Simulation summary

Crystal & Space group & Case & lab value & Method & Remark & Result \\
\hline
Mn3LiNaO6 & C2 & under uniaxial strain of +3% in the [100] direction & - & GGA-PBEsol & - & lattice constant a 5.466 Å; lattice constant b 8.378 Å; lattice constant c 5.507 Å; density 4.118 g/cm³; mean distance to the nearest neighbour 1.950 Å; shortest distance from Mn to its first shell of neighbours 1.875 Å \\
ordered VGe0.5Sn0.5 & P3m1 & - & - & r²SCAN & - & volume 19.1 Å³/atom \\
ordered Cs0.5Rb0.5GeI3 & P4/mmm & under 2 GPa & - & GGA-PBEsol & - & lattice constant a 5.702 Å; lattice constant c 11.39 Å; density 5.043 g/cm³; mean distance to the nearest neighbour 3.083 Å; mean distance from the Ge site to its 6 nearest neighbours 2.850 Å \\
CdCuSi & Fmmm & - & - & GGA-PBEsol & - & density of states within about 0.2 eV of the Fermi level 0.330 states/eV per atom \\
CoLuNa2F7 & Imma & - & - & r²SCAN & - & largest spin moment on one atom 2.750 μB \\
Sn2Ba3O7 & I4/mmm & - & - & GGA-PBEsol & - & mean electron effective mass 0.36 m_e \\
BaSrHgAs2 & P3m1 & - & - & GGA-PBEsol & - & formation energy -0.80 eV/atom \\
MgHg3S2Se2 & P3m1 & - & - & SCAN & doubtful: it includes the strain energy of another functional's geometry & formation energy -0.51 eV/atom \\
Ta3ZrC4 & R-3m & - & - & r²SCAN & - & density of states within about 0.2 eV of the Fermi level 0.271 states/eV per atom \\
AlB3N4 & Imm2 & under 1.5 GPa & - & PBE+D3(BJ) & - & longest distance from Al to its first shell of neighbours 1.695 Å; change in volume -4.011 % \\
Co8RhRu & P3m1 & - & - & GGA-PBE & - & formation energy 0.07 eV/atom \\
Zn2NCl & R3m & under biaxial strain of +2% in the (0001) plane & - & PBE+D3(BJ) & - & energy relative to the unstrained cell 7.366 meV/atom; mean in-plane stress, positive in tension 3.607 GPa \\
β-quartz SiO2 & - & under biaxial strain of -3% in the (10-10) plane & - & GGA-PBE & - & mean in-plane stress, positive in tension -6.356 GPa \\
CeLaSb2Te2 & P4mm & - & - & PBE+D3 & doubtful & density of states within about 0.2 eV of the Fermi level 1.044 states/eV per atom; spin polarisation near the Fermi level 73.27 % \\
Nb2HfCN2 & P3m1 & - & - & AM05 & - & density of states within about 0.2 eV of the Fermi level 0.426 states/eV per atom \\
CuPt-ordered In0.5Al0.5P & - & under biaxial strain of -4.5% in the (0001) plane & - & GGA-PBE & - & lattice constant a 3.868 Å; lattice constant c 20.40 Å; density 3.841 g/cm³; mean distance to the nearest neighbour 2.393 Å; shortest distance from P to its first shell of neighbours 2.360 Å; longest distance from P to its first shell of neighbours 2.562 Å \\
Sn2LaTaO6 & C2/m & - & - & GGA-PBE & - & volume 16.0 Å³/atom \\
AuLiF6 & R-3 & under biaxial strain of -0.8% in the (0001) plane & - & r²SCAN & without LO-TO splitting & highest zone-center phonon frequency 629 cm-1 \\
MoLiInO4 & Cm & - & - & GGA-PBEsol & doubtful & mean electron effective mass 2.56 m_e \\
WZ InAs & - & - & InAs (P63mc): highest zone-centre phonon = 217.2 cm⁻¹ (nanostructure, 78 K, Raman scattering) & GFN1-xTB (tight binding) & without LO-TO splitting & highest zone-center phonon frequency 232 cm-1 \\
cubic BaZrO3 & Pm-3m & started as Amm2 & highest zone-centre phonon = 516 cm⁻¹ (cubic perovskite, single crystal, infrared reflectivity with Kramers-Kronig analysis) & GGA-PBE & without LO-TO splitting & highest zone-center phonon frequency 470 cm-1 \\
dhcp Ag & - & - & a = 2.886, c = 10 Å (diffraction); Ag (phase not stated): density = 10.5 g/cm³ (293 K, cubic) & GGA-PBEsol & - & density 10.75 g/cm³; mean distance to the nearest neighbour 2.862 Å; lattice constant a 2.871 Å; lattice constant c 9.333 Å; mean distance from the Ag site to its 12 nearest neighbours 2.867 Å \\
Ba6GeN2Te & P-6m2 & - & - & GGA-PBE & - & calculated band gap 0.19 eV \\
PbSb2Te4 & I-4m2 & - & - & LDA & - & formation energy -0.05 eV/atom \\